First-principles data

HSE06 gives alpha-MoCs2O4 an energy of formation of -2.1 eV/atom. In the lab, MoCs2O4 (Pnma) shows a formation enthalpy of -1514 kJ/mol (298.15 K, solution calorimetry).
r2SCAN predicts that FeMnCuSe3 (C222) has a net moment of 0.0 μB/atom.
r2SCAN predicts that RuNbMgLi (F-43m) has a density of 6.08 g/cm³, a cohesive energy of 4.02 eV/atom and a states at Fermi level of 0.763 per eV per atom.
PBEsol, harmonic gives Pb6NdLi (Fm-3m) (element: Li) a lowest optical phonon at Γ (negative if imaginary) by PBEsol of 30 cm⁻¹, a highest phonon at Γ without the LO shift by PBEsol of 140 cm⁻¹, a lowest phonon among the waves that double the cell (negative if imaginary) by PBEsol of 25 cm⁻¹, a most imaginary phonon (negative, or 0 if there is none) by PBEsol of 0 cm⁻¹, a top of the phonon spectrum by PBEsol of 140 cm⁻¹ and a mean phonon frequency by PBEsol of 71 cm⁻¹.
r2SCAN predicts that Be(BF4)2 (P4/ncc) has an energy of formation of -3.1 eV/atom.
r2SCAN+rVV10 gives RhSbSe (P213) a density of 8.46 g/cm³, an energy above competing phases of -133 meV/atom and a cohesive energy of 4.42 eV/atom. Measurements on it find a density of 8.56 g/cm³ (pyrite type, 298 K, ordered, X-ray density).
r2SCAN predicts that Nb2Ta2SrO6 (P4/mmm) has a shear modulus of 124 GPa and a Young's modulus of 314 GPa.
r2SCAN predicts that Cu2IO6 (P42/mnm) (element: Li) has a mean voltage of filling it with Li of 3.22 V and a capacity on filling it with Li of 75 mAh/g.
r2SCAN gives Pd3Sb (Pmmn) a density of 11.29 g/cm³, an energy above competing phases of 41 meV/atom, a cohesive energy of 4.10 eV/atom and a states at Fermi level of 0.53 per eV per atom.
PBE gives Be2PN3 (Imm2) a calculated band gap of 2.7 eV.
optB88-vdW predicts that BaTl2Te2 (R-3m) has a density of 6.75 g/cm³.
G0W0 with the Bethe-Salpeter equation (from r2SCAN) predicts that Na2PtH4 (I4/mmm) has a calculated optical gap by G0W0 and the Bethe-Salpeter equation of 3.80 eV, an energy of the lowest direct exciton by G0W0 and the Bethe-Salpeter equation of 3.82 eV and a calculated binding energy of the exciton that the optical gap counts of 0.65 eV.
r2SCAN predicts that Cs2Au2ZnAs2 (C2/m) has a density of 5.47 g/cm³, an energy above competing phases of 15 meV/atom and a cohesive energy of 2.73 eV/atom.
r2SCAN+rVV10 predicts that K2GeTeO6 (P-31c) has an energy of formation of -1.7 eV/atom.
r2SCAN+rVV10 gives ScHTe (P-6m2) an energy of formation of -1.1 eV/atom.
r2SCAN predicts that Cu4NiO5 (C2/m) has an energy of formation of -0.8 eV/atom.
r2SCAN+rVV10 gives Gd4N2Se2S (C2/m) a volume of 23 Å³/atom.
r2SCAN+rVV10 gives Mn2CuTlTe4 (Cmcm) a volume of 26 Å³/atom.
HSE06 gives MnLi2TeO6 (P-31c) a calculated least direct gap of 4.54 eV.
r2SCAN gives Sc2MgIn (Fm-3m) a net moment of 0.0 μB/atom.
HSE06 predicts that MoTiLaSrO6 (Pc) has an energy of formation of -3.0 eV/atom.
r2SCAN+U gives FeBa3O5 (Cm) (remark: the magnetic order is undecided) a net moment of 0.4 μB/atom.
r2SCAN gives NdCuSb2 (P4/nmm) an energy of formation of -0.8 eV/atom.
r2SCAN predicts that CrVO4H (Pm) has a density of 4.53 g/cm³, an energy above competing phases of 26 meV/atom and a cohesive energy of 5.33 eV/atom.